orthorhombic zinc germanium nitride, on the r2SCAN structure by evGW0 → computed energy band gap 3.67 eV; vs experimental value: band gap 3.2 eV (powder, diffuse reflectance at room temperature)
tetragonal cesium superoxide in I4/mmm by rVV10 → average volume per atom 22.7 Å³ per atom; vs experimental value: volume 24.55 Å³/atom (diffraction)
ytterbium phosphate in I4_1/amd by revPBE+D3 → Yb spin moment 0.81 Bohr magnetons
CsBiGeS4 in P2_1/c by r²SCAN+rVV10 → unit-cell parameter a 6.543 angstrom, unit-cell edge length b 6.847 angstrom, unit cell dimension c 18.995 angstrom, β 111.41 degrees
α-cadmium sulfate in Pmn2_1 by BLYP → average volume per atom 13.6 Å³ per atom; vs experimental value: volume 12.12 Å³/atom (diffraction)
SrSeO4 in P21/c, on the r2SCAN structure by PBE0 → computed minimum direct band gap 6.74 eV
chromium aluminum carbide MAX phase by r²SCAN+rVV10 → Cr spin moment 1.29 Bohr magnetons, C spin moment 0.09 Bohr magnetons
clausthalite (lead selenide) by revTPSS → νTO(Γ) 54.2 1/cm; vs experimental value: zone-centre TO phonon 44 cm⁻¹ (300 K)